{"compound": "Mg2STe", "space_group": "R3m", "system": "(11-20) face, 10.6 Å film", "method": "PBEsol+SOC", "CBM depth below vacuum [eV]": 3.37}
{"compound": "hafnium platinum antimonide Hf2Pt9Sb", "space_group": "P4/mmm", "method": "LDA", "density of states N(E) averaged over approximately E_F ± 0.4 eV [states/eV per atom]": 0.414}
{"compound": "gadolinium manganite", "space_group": "Pnma", "system": "(100) face, 11.1 Å film", "method": "PBEsol+DMFT", "remark": "not the ground state; 4f levels left out", "calculated band gap [eV]": 0.89, "experimental value": "GdMnO3 (Pnma): optical gap 1.2 eV (roughly, taken as an indirect gap, at an unstated temperature, from a Tauc plot of absorption, on a sol-gel sample)"}
{"compound": "Nb2SiSSe", "space_group": "P3m1", "method": "r2SCAN", "density of states N(E) averaged over approximately E_F ± 0.4 eV [states/eV per atom]": 0.405}